Eu3OsO7 (Cmcm): calculated and measured properties

Volume
- experiment: 13.43 Å³/atom (diffraction)
- calculated, DFT (r2SCAN): 13.45 Å³/atom